CuBiOTe [P4/nmm], (100) surface, 8.0 Å film | PBE | valence band maximum below the vacuum level: 3.7 eV
SiC (carborundum) [P-6m2, hexagonal] | rev-vdW-DF2 | theoretical maximum gap around the Fermi energy: 1.615 eV | theoretical HOMO-LUMO energy gap ΔEHL: 1.615 eV; vs expt.: SiC (α, P63mc): band gap 3.02 eV (indirect)
L12-ordered Fe₃Pt, (111) slab, 8.5-Å-thick slab | PBEsol | surface energy σ: 2.2 J/m^2
tetradymite-type Sb₂SeTe₂ | PET-OMat-S+D3(BJ) (machine-learned potential) | mean atomic volume: 30 Å³ per atom; vs expt.: volume 30.32 Å³/atom (302 K, diffraction)
Al₂PAs [P3m1, trigonal] | HSEsol | theoretical maximum gap around the Fermi energy: 2.442 eV | theoretical HOMO-LUMO energy gap ΔEHL: 2.442 eV
In₂GaAsSb₂ [Imm2, orthorhombic], (010) slab, 5.7-Å-thick slab | PBEsol | vacuum work function: 4.9 eV
magnesium cadmium zinc oxide MgCd₂Zn₃O₆, (10-10) slab, t_film ≈ 10 Å, surface ∥ parent {11-20}_hex, Hg replacing the outermost Cd | r2SCAN | E_vac − E_CBM: 4.7 eV
lithium niobium nitride LiNbN₂ [R-3m, rhombohedral] | SCAN | mean atomic volume: 10 Å³ per atom
Hf2MoWO10 [Cm] | LDA+U (remark: doubtful: the average over energy may be far from the value at the Fermi level itself, and can even change the other way) | N(E) within ~0.4 eV of EF: 0.026 states/eV per atom
yttrium scandium nitride YSc₄N₅ [I4/m, tetragonal], (001) slab, 9.2-Å-thick slab | PBE | surface energy σ: 1.1 J/m^2
intermetallic W₃Mo₂ [Fmmm, orthorhombic] | PBEsol | N(E) within ~0.2 eV of EF: 0.534 states/eV per atom
intermetallic TiW [Cmmm, orthorhombic], (100) slab, 7.8-Å-thick slab | PBE | N(E) within ~0.2 eV of EF: 1.226 states/eV per atom
TaMoSe4 [P-6m2], Cl substituting for Se (next to 3 Mo), 1 in 16 | PBE+D3(BJ) | a-axis length: 3.359 Å | lattice constant c: 12.32 Å | mean dopant-site bond length (CN = 3): 2.481 Å | relative change in volume per atom: -1.344 %
Si4CGe3 [Cm], (010) surface, 5.5 Å film | PET-MAD-S 1.6 (machine-learned potential) | surface energy σ: 1.1 J/m^2
monoclinic disilver telluride, (001) slab, 15.2-Å-thick slab | PBEsol | theoretical Eg: 0.0 eV; vs expt.: bulk Ag2Te (P21/c): band gap 0.02 eV
Sn7ZnO8 [Cm], sheet, 1 layer | SevenNet-0+D3(BJ) (machine-learned potential) (remark: doubtful: it relaxed to a cell whose proportions differ from the given one's by over 8%) | formation energy per atom: -1.3 eV per atom